Computed values

crystal & space group & case & theory & remark & result & experiment \\
\hline
RhRb$_3$H$_6$ & Fm$\bar{3}$m, no. 225 & [110] axis strained uniaxially by -1.6% & DFT (PBEsol) & - & static relative permittivity 8.2 & - \\
Ir$_2$LaB$_2$N & I4/mmm, no. 139 & - & hybrid DFT (HSE06) & - & bulk modulus B$_0$ 248 GPa & - \\
InNi$_2$Ba$_2$ & R$\bar{3}$m, no. 166 & at 4 GPa & DFT (PBEsol) & - & volume 27.2 Å3/atom & - \\
BaCdSn & P63/mmc & - & mBEEF & - & density of electronic states g(E) within roughly 0.2 eV on either side of the Fermi level 0.189 states/eV per atom & - \\
V$_5$Ge & Cmmm, no. 65 & at 15 GPa & DFT (PBEsol) & - & density of electronic states g(E) within roughly 0.2 eV on either side of the Fermi level 0.862 states/eV per atom & - \\
trinickel disulphide (Ni$_3$S$_2$) & R32, no. 155 & - & MACE-MPA-0 (machine-learned potential) & - & volume 13.4 Å3/atom & volume = 13.60 Å³/atom (diffraction) \\
Sc2ZrGa & Pmm2 & - & DFT (PBEsol) & - & density of electronic states g(E) within roughly 0.2 eV on either side of the Fermi level 1.022 states/eV per atom; Fermi velocity averaged over the Fermi surface 2.380 10⁵ m/s; Hill-averaged shear modulus G$_H$ 36.56 GPa; Young's modulus (Voigt–Reuss–Hill average) 94.85 GPa; ħω_p (directional average) 3.135 eV; product of resistivity and electron mean free path, averaged over directions 16.07 10⁻¹⁶ Ω m² & - \\
ZnSrBa$_2$ & P4/mmm, no. 123 & - & DFT (PBEsol) & - & resistivity ρ at 300 K 56.0 μΩ·cm & - \\
Au$_2$BeSiTe$_4$ & I$\bar{4}$, no. 82 & - & DFT (LDA) & doubtful: the gap is so narrow that the bands may be crossed or inverted & theoretical band gap E$_g$ 0.13 eV & - \\
ordered Ge$_{0.375}$Si$_{0.625}$ & R3m, no. 160 & [0001] axis strained uniaxially by -0.8% & PET-OMAD-S (machine-learned potential) & without LO-TO splitting & highest Γ-point phonon frequency 485 cm-1 & - \\
Rb$_2$HCl & P4/mmm, no. 123 & - & DFT (r2SCAN) & - & crystal density 2.580 g/cm^3; mean nearest-neighbour distance 3.219 angstrom; average distance between Cl and its 6 nearest neighbours 3.219 angstrom; average distance between H and its 6 nearest neighbours 3.219 angstrom & - \\
AlNi$_2$Mo & P4/mmm, no. 123 & - & PET-OMat-S (machine-learned potential) & - & volume 12.5 Å3/atom & - \\
LaCN2F & P21/m & - & DFT (r2SCAN) & - & relative permittivity ε$_r$ (electronic contribution, averaged over directions) 4.021; static refractive index n(0) averaged over directions 2.005 & - \\
Al$_5$N$_2$P$_2$As & Imm2, no. 44 & keeping the Ga$_5$N$_2$P$_2$As lattice & DFT (r2SCAN) & - & mean nearest-neighbour distance 2.185 angstrom; average distance from the Al site to its first coordination shell 2.207 angstrom & - \\
W$_3$Ta & Immm, no. 71 & - & HISS & - & density of electronic states g(E) within roughly 0.2 eV on either side of the Fermi level 0.282 states/eV per atom; Fermi velocity averaged over the Fermi surface 8.318 10⁵ m/s; Hill-averaged shear modulus G$_H$ 131.8 GPa; Young's modulus (Voigt–Reuss–Hill average) 346.5 GPa; ν$_H$ 0.314; polycrystalline longitudinal sound velocity 5.087 km s⁻¹ & - \\
RhNb$_3$ & Fm$\bar{3}$m, no. 225 & - & DFT (r2SCAN) & without LO-TO splitting & highest Γ-point phonon frequency 227 cm-1 & - \\